| Crystal | Space group | System | Method | Remark | Result | expt. |
|---|---|---|---|---|---|---|
| infinite-layer CaCuO2 | - | substitutional Sn impurity at the Cu site, 12.5% Sn | r²SCAN+SOC | - | near-Fermi-level density of states (DOS, window half-width ≈ 0.4 eV) 0.113 states/eV per atom | - |
| Co3Pt2Al | P4/mmm | - | hybrid DFT (HSE06) | - | net magnetic moment μ 1.1 μ_B/atom | - |
| Co8Au | I4/mmm | - | MACE-MPA-0 (machine-learned potential) | - | G_H 89.89 GPa; E_VRH 230.8 GPa; elastic tensor component C11 311.4 GPa; elastic tensor component C12 86.78 GPa; elastic tensor component C13 137.8 GPa; elastic tensor component C33 251.6 GPa | - |
| ZrTiSe3Te | Pm | substitutional As impurity at the Te site (next to 2 Ti and 1 Zr), 1 in 4 | DFT (r2SCAN) | - | near-Fermi-level density of states (DOS, window half-width ≈ 0.4 eV) 0.272 states/eV per atom | - |
| TiVC | I-4m2 | neutral C monovacancy (next to 2 Ti and 4 V), 30-atom cell | MS1 | doubtful: the average over energy may be far from the value at the Fermi level itself, and can even change the other way | near-Fermi-level density of states (DOS, window half-width ≈ 0.4 eV) 0.639 states/eV per atom | - |
| Ni7Al | I4/mmm | - | DFT (r2SCAN) | - | formation energy -0.2 eV/atom | - |
| gallium monoxide | Immm | (010) surface plane, 9.9 Å film | DFT (r2SCAN) | - | electron affinity (EA) 3.0 eV | - |
| Hf2PSeS | P1 | - | r²SCAN+D3(BJ) | - | average distance from S to its 3 nearest neighbors 2.532 angstrom | - |
| CaMgIn | P31m | neutral Ar interstitial defect, 27-atom cell | BLYP | - | near-Fermi-level density of states (DOS, window half-width ≈ 0.4 eV) 0.531 states/eV per atom | - |
| RuCo2Ag | P3m1 | (11-20) surface, 3.9 Å film | DFT-PBEsol | - | surface energy per unit area 2.3 J m-2 | - |
| YRhAu2 | I4/mmm | - | DFT (LDA) | - | min. optical phonon freq. at Γ (imag. as negative) 90.77 cm^-1 | - |
| BaYBi | I4/mmm | (001) surface plane, 9.1 Å film | DFT (r2SCAN) | - | near-Fermi-level density of states (DOS, window half-width ≈ 0.2 eV) 1.535 states/eV per atom | - |
| Sr7CaMg2Zn6 | Fmm2 | - | WC | doubtful: it includes the strain energy of another functional's geometry | formation energy -0.1 eV/atom | - |
| Zr2MnCu | P4/mmm | (110) surface plane, 9.0 Å film | TASK | - | near-Fermi-level density of states (DOS, window half-width ≈ 0.2 eV) 0.849 states/eV per atom | - |
| NbVC | C2/m | - | HISS | - | near-Fermi-level density of states (DOS, window half-width ≈ 0.2 eV) 0.231 states/eV per atom | - |
| CdC4N2H4Cl2 | C2/m | substitutional Br impurity at the Cl site, 1 in 4 | PET-OMat-S (machine-learned potential) | - | substitution energy 0.4 eV | - |
| CaZn3Al | I4mm | (100) surface plane, 6.2 Å film | DFT (r2SCAN) | - | mean NN distance 2.627 angstrom; vertical distance between the film's topmost and bottommost nuclei 4.789 angstrom; minimum interatomic distance 2.431 angstrom | - |
| SmCuSi | P63/mmc | - | DFT (r2SCAN) | - | V/N 21 Å³/atom | volume = 19.39 Å³/atom (diffraction) |
| YSeO3F | P21/c | S substituting for Se, 1 in 4 | vdW-DF-cx | doubtful: it includes the strain energy of another functional's geometry | substitution energy -1.8 eV | - |
| Cu3SbS4 | P-43m | substitutional Ge impurity at the Sb site, 1 in 4 | DFT (r2SCAN) | - | a 5.340 angstrom; ⟨d⟩ from the doped site to its 4 NNs 2.272 angstrom; volume change per atom -1.826 % | - |
| Th2Tl2Au2SeS5 | Amm2 | - | DFT (r2SCAN) | - | calculated E_g 1.9 eV | - |
| Zr5FePt2 | Pbam | (100) surface plane, 10.7 Å film | hybrid DFT (HSE06) | - | E_vac − E_F 3.0 eV | - |
| Sn2SiN4 | Imma | - | hybrid DFT (HSE06) | - | V/N 11 Å³/atom | - |
| Sn3Si13 | Cm | neutral Sn antisite on the Si site (site 3 of 13), 48-atom cell | N12 | - | calculated energy gap between occupied and unoccupied states 0.093 eV | - |